At the PBE level, a sheet of WS2 (+1.5% biaxial strain in its plane) shows a calculated lowest direct band-gap energy E$_{dir}$ of 1.681 eV.
According to r2SCAN+D4, AgCuHgI4 (space group P222) (+1.6% biaxial strain in the (100) plane) has a calculated lowest direct band-gap energy E$_{dir}$ of 0.757 eV.
At the optB88-vdW level, tetragonal ordered Ba0.5Ca0.5HfO3 (space group P4/mmm, tetragonal) (lattice fixed to that of BaSrHf2O6) shows a calculated lowest direct band-gap energy E$_{dir}$ of 3.984 eV.
According to AM05, HfZrGe2O8 (space group I-4) (-2% biaxial strain in the (001) plane) has a calculated lowest direct band-gap energy E$_{dir}$ of 4.220 eV.
At the PBE level, ZnSiO3 (space group Cm) shows a calculated lowest direct band-gap energy E$_{dir}$ of 0.795 eV.
At the r2SCAN level, trigonal Ti$_3$Sr$_2$BaO$_9$ (space group P$\bar{3}$m1, no. 164) ((0001) in-plane biaxial strain of +2.25%) shows a calculated lowest direct band-gap energy E$_{dir}$ of 2.220 eV.
According to HSE06@PBE, triclinic SnCs$_4$O$_4$ (space group P$\bar{1}$, no. 2) (fixed Rb$_4$SnO$_4$ cell) has a calculated lowest direct band-gap energy E$_{dir}$ of 4.365 eV.
According to HSE06, orthorhombic SnGeS$_2$ (space group Pmc2$_1$, no. 26) (fixed SnGeSe$_2$ cell) has a calculated lowest direct band-gap energy E$_{dir}$ of 2.134 eV.
At the PBE level, NaNbO3 (space group R3m) (+1.5% biaxial strain in the (0001) plane, other dimensions held) shows a calculated lowest direct band-gap energy E$_{dir}$ of 3.545 eV. Experiment gives unstrained NaNbO3 (Pbcm) a smallest direct gap of 4.45 eV (295 K, spectroscopic ellipsometry).
According to GW (G0W0 from PBE), trigonal GeSi$_2$ (space group P3m1, no. 156) has a calculated lowest direct band-gap energy E$_{dir}$ of 1.871 eV.
At the HSE06@PBE level, Cs2PbCdCl6 (space group P4/mmm) (+1% biaxial strain in the (001) plane) shows a calculated lowest direct band-gap energy E$_{dir}$ of 3.122 eV.
At the HSE03 level, a two-dimensional (2D) nanosheet of PbSb$_2$Te$_4$ shows a calculated lowest direct band-gap energy E$_{dir}$ of 1.182 eV.
At the GW (G0W0 from PBE) level, B1 SrS shows a calculated lowest direct band-gap energy E$_{dir}$ of 4.512 eV. In the lab, it shows a smallest direct gap of 4.83 eV (NaCl type, single crystal, 2 K, direct gap at X point).
At the PBEsol level, Pb5SSe4 (space group I4/mmm) (-1.5% biaxial strain in the (110) plane) (remark: doubtful: the gap is so narrow that the bands may be crossed or inverted) shows a calculated lowest direct band-gap energy E$_{dir}$ of 0.051 eV.
At the GW (G0W0 from PBEsol) level, cubic AlGa$_3$N$_4$ (space group P$\bar{4}$3m, no. 215) (ε_[111] = +1%, uniaxial) shows a calculated lowest direct band-gap energy E$_{dir}$ of 3.588 eV. Experiment gives AlGa3N4 (alloy, P63mc) a band gap of 3.95 eV (film, 106 nm, 300 K, spectroscopic ellipsometry).
According to PBEsol, Y2AlN3 (space group R3) has a calculated lowest direct band-gap energy E$_{dir}$ of 2.462 eV.
At the r2SCAN level, monoclinic Ga$_2$In$_4$P$_3$As$_3$ (space group Cm, no. 8) (ε_[001] = -1%, uniaxial) shows a calculated lowest direct band-gap energy E$_{dir}$ of 0.692 eV.
According to PBE0, monoclinic P$_4$S$_5$ (space group P2$_1$/m, no. 11) has a calculated lowest direct band-gap energy E$_{dir}$ of 4.046 eV.
According to PBE, cubic Ge$_3$N$_4$ (space group I$\bar{4}$3d, no. 220) (fixed Zr$_3$N$_4$ cell) has a calculated lowest direct band-gap energy E$_{dir}$ of 2.442 eV.
At the GW (G0W0 from PBE) level, rock-salt RbCl shows a calculated lowest direct band-gap energy E$_{dir}$ of 7.853 eV. Experiment gives RbCl (Fm-3m) a band gap of 8.2 eV (rocksalt, 80 K, direct, Γ15(3/2)-Γ1 interband threshold, optical absorption).
At the HSE06@PBE level, monoclinic Cd$_6$SSe$_2$Te$_3$ (space group Cm, no. 8) ((001) in-plane biaxial strain of -1.5%) shows a calculated lowest direct band-gap energy E$_{dir}$ of 0.926 eV.
At the HSE06@PBE level, a two-dimensional (2D) nanosheet of GaIn$_2$Sb$_3$Se$_9$ shows a calculated lowest direct band-gap energy E$_{dir}$ of 1.433 eV.
At the HSE06@PBE level, orthorhombic Sn$_2$LaLiO$_6$ (space group Pmm2, no. 25) shows a calculated lowest direct band-gap energy E$_{dir}$ of 3.994 eV.
At the HSE06@PBE level, monoclinic SnSi$_{11}$ (space group Cm, no. 8) shows a calculated lowest direct band-gap energy E$_{dir}$ of 0.858 eV.
According to HSE06@PBE, Sr2ZnWO6 (space group P21/c) has a calculated lowest direct band-gap energy E$_{dir}$ of 5.141 eV.
At the HSE06 level, tetragonal La$_2$SbF$_2$Cl (space group P4mm, no. 99) (fixed La$_2$AsF$_2$Cl cell) shows a calculated lowest direct band-gap energy E$_{dir}$ of 0.491 eV.
According to PBE, tetragonal Ga$_2$InP$_2$As (space group I$\bar{4}$m2, no. 119) has a calculated lowest direct band-gap energy E$_{dir}$ of 0.777 eV.
At the HSE06@PBE level, monoclinic W$_4$Se$_7$Te (space group Pm, no. 6) ((001) in-plane biaxial strain of +0.8%) shows a calculated lowest direct band-gap energy E$_{dir}$ of 1.540 eV.
At the HSE06 level, LiBiTeO6 (space group Imma) shows a calculated lowest direct band-gap energy E$_{dir}$ of 1.631 eV.
At the GW (G0W0 from PBEsol) level, orthorhombic Zr$_2$PbBaO$_6$ (space group Pmm2, no. 25) shows a calculated lowest direct band-gap energy E$_{dir}$ of 4.681 eV.
According to PBE, tetragonal SnZrTi$_2$O$_8$ (space group I$\bar{4}$, no. 82) (ε_[001] = -2.4%, uniaxial) has a calculated lowest direct band-gap energy E$_{dir}$ of 2.305 eV.
At the B3LYP level, trigonal YLaO$_3$ (space group P3m1, no. 156) shows a calculated lowest direct band-gap energy E$_{dir}$ of 6.370 eV.